At the DFT (PBEsol) level, a Ga-for-Be substitution (site 1 of 2) in MgBe2Te3 (Cc) (1 in every 12 substituted) (remark: doubtful) shows a substitution energy of 1.18 eV.

According to HSE12s, the (110) surface of KNa2P (Fm-3m) (12.7 Å film) has a computed bandgap energy of 0.86 eV.

At the r²SCAN+rVV10 level, Mg5MnS6 (C2/m) shows a computed largest gap near EF of 2.174 eV and a computed energy gap between occupied and unoccupied states of 2.174 eV.

According to HSE06 hybrid DFT, neutral antisite Sn on the Pd sublattice (11-fold site) in Pd5SnSe (P4/mmm) (calculated in a cell of 28 atoms) has an electronic DOS in a window of about ±0.4 eV centered on the Fermi energy of 0.400 states/eV per atom.

According to DFT (PBEsol), a Bi-for-Hg substitution in AgCuHgSiSe4 (I-4) (1 in every 4 substituted) (remark: doubtful) has a net spin magnetic moment per cell of 0.335 μB and a largest single-site spin moment (m_max) of 0.096 μB.

At the r²SCAN+SOC level, the (11-20) Zr2TaC2N surface (P3m1) (6.5 Å slab) shows an electronic DOS in a window of about ±0.2 eV centered on the Fermi energy of 0.404 states/eV per atom.

At the HSE06 hybrid DFT level, the (100) Zr4N3 surface (I4/mmm) (4.5 Å slab) shows a computed bandgap energy of 0.00 eV.

At the r2SCAN meta-GGA level, BaSr3Ni2H8 (Amm2) shows an E_mix (ref. Sr2NiH4 and Ba2NiH4, both I4/mmm) of 6.847 meV atom⁻¹.

According to r2SCAN meta-GGA, neutral antisite Nb on the Pt sublattice (next to 3 Nb and 9 Pt) in NbPt7 (C2/m) (calculated in a cell of 32 atoms) has an average outward displacement of the defect's nearest neighbors of -0.008 Å and a largest displacement of a host atom of 0.159 Å.

At the HSE03 level, CaMg2N2 (P-3m1) shows a computed largest gap near EF of 3.051 eV and a computed energy gap between occupied and unoccupied states of 3.051 eV. In experiments on it, the band gap is 3.2 eV (trigonal P-3m1, powder, 300 K, diffuse reflectance).

At the DFT (PBEsol) level, a H-for-O substitution in zircon LuVO4 (1 in every 24 substituted) shows a substitution energy of 4.74 eV.

According to LDA+U, a sheet of FePb2C6N6 (P-3) (2 layers) has a cleavage energy of 0.79 J/m².

At the r2SCAN meta-GGA level, the (010) LiAg3Ru2O6 surface (C2/m) (8.9 Å slab) shows a net spin moment of 0.22 μ_B/atom.

According to r2SCAN meta-GGA, Cu3Ni3Sb2 (Fmmm) (remark: doubtful: the cell and its end members may not have kept one structure) has an E_mix (ref. Ni3Sb and Cu3Sb, both Pm-3m) of 8.387 meV atom⁻¹.

At the DFT (PBEsol) level, a neutral In vacancy (7-fold site) in Rh3In4 (R-3m) (calculated in a cell of 28 atoms) shows an electronic DOS in a window of about ±0.4 eV centered on the Fermi energy of 0.531 states/eV per atom.

According to r2SCAN meta-GGA, SnGe2Si4 (Imm2) has a unit-cell parameter a of 4.000 Å, a lattice parameter b of 4.005 Å and a c-axis lattice parameter of 39.76 Å.

According to SOGGA11, Sb substituting for Se (site 2 of 2) in LaLuCu2O2Se2 (P4mm) (1 in 8) (remark: doubtful: it includes the strain energy of another functional's geometry) has a substitution energy of 2.07 eV.

At the DFT-LDA level, an ultrathin sheet of Ge2SnF8 shows a VBM depth below vacuum of 7.50 eV.

According to r²SCAN+SOC, the (100) Cu2HfS2Se surface (C2/m) (9.2 Å slab) (remark: doubtful: it includes the strain energy of another functional's geometry) has a surface formation energy of 0.33 J/m².

According to DFT (PBEsol), neutral antisite Se on the Sn sublattice (site 1 of 3) in Sn5TeSe5 (P-1) (33-atom cell, chemical potentials of the pure elements) has an energy of formation of 0.97 eV.

According to r2SCAN meta-GGA, the (100) SrMg2Rh2 surface (P4/mbm) (7.8 Å slab) has an electronic DOS in a window of about ±0.2 eV centered on the Fermi energy of 0.602 states/eV per atom.

At the r²SCAN+D3(BJ) level, an ultrathin sheet of Sn4GeS4Se6 (Cm) (layer number N = 1) shows a conduction-band effective mass of 0.37 m_e.

According to r²SCAN+D3(BJ)-ATM, a neutral S vacancy (site 6 of 7) in NbW3S7Se (Cm) (24-atom cell, from the pure elements) has an energy of formation of 3.13 eV.

According to MACE-MPA-0 (machine-learned potential), ZrScIr3In2 (Pm) has a formation enthalpy of -0.62 eV per atom.